When B₂Ir₂K in #139 is calculated with r2SCAN meta-GGA, the E_f is -0.34 eV atom⁻¹. We ran r2SCAN+rVV10 on the (001) surface plane of InLu₃Se₆ in #43 and found that its surface formation energy is 0.49 J m-2. When BCuSe₄Si in #82 is calculated with r2SCAN meta-GGA, the calculated band gap is 1.02 eV. When the (111) surface plane of NiSbZn in #216 is calculated with PET-MAD, the E_TS for NH₃ dissociation (relaxed and evaluated with an ML potential) is 0.40 eV, the machine learning force field (MLFF) energy of nondissociative NH₃ adsorption at MLFF-relaxed geometries is -0.83 eV and the co-adsorption energy of neighbouring NH₃ fragments from a machine-learning interatomic potential at its own optimised geometries is -0.52 eV. When AlCuSSe in #26 is calculated with HSE06 hybrid DFT, the calculated direct band gap is 2.67 eV. We ran r2SCAN meta-GGA on CaMg2F6 in Pnma and found that its volume per atom is 11.8 A^3/atom. When Si, doped with 10^19.15 cm⁻³ B, grown at 1200 °C is calculated with HSE (25% exact exchange in Si, 33% in Ge), the acceptor level measured from the valence-band edge is 0.0283 eV. When B₂O₇Si₂ in #147 is calculated with r2SCAN meta-GGA, the D_calc is 2.28 g/cm^3, the decomposition energy (negative if stable) is 34 meV/atom and the cohesion energy is 6.55 eV atom⁻¹. When HfO2: monoclinic HfO2 with 3 H added, in charge state +1, structure 3cee5e is calculated with PBEsol, the total energy change from the initial state is -0.58 eV. We ran r2SCAN meta-GGA on Ni12Sn3Sb2 in I4mm and found that its volume per atom is 13.8 A^3/atom. When Cu₂GeS₄Zr in #156 is calculated with GGA-PBE, the E_f is -0.64 eV atom⁻¹. We ran r2SCAN meta-GGA on Cu₂NiZn₃ in #123 and found that its E_f is -0.15 eV atom⁻¹. When Mg₃Zr in #164 is calculated with r2SCAN meta-GGA, the D_calc is 2.97 g/cm^3, the decomposition energy (negative if stable) is 27 meV/atom, the cohesion energy is 2.69 eV atom⁻¹ and the total DOS at the Fermi energy is 0.48 per eV per atom. When zinc-doped GaSb with a dopant concentration of 10^20.03 cm⁻³, annealed at 400 °C after growth at 400 °C, an anion share of 0.85 and a hydrogen partial pressure of 10^−3 bar is calculated with HSE (33% exact exchange) defect energies in mass action (remark: in holes, at the solubility limit), the doping limit in cm⁻³ (log10) is 20.28. We ran r2SCAN+rVV10 on Cl₂NbSe₂ in #12 and found that its volume per atom is 23.4 A^3/atom. When Cl2NbSe2 (P-1) is measured, the volume is 23.68 Å³/atom (diffraction). We ran HSE06+D3 on BiCdSe2Br in Pnma and found that its calculated direct band gap is 2.29 eV, its D_calc is 7.15 g/cm^3 and its decomposition energy (negative if stable) is -12 meV/atom.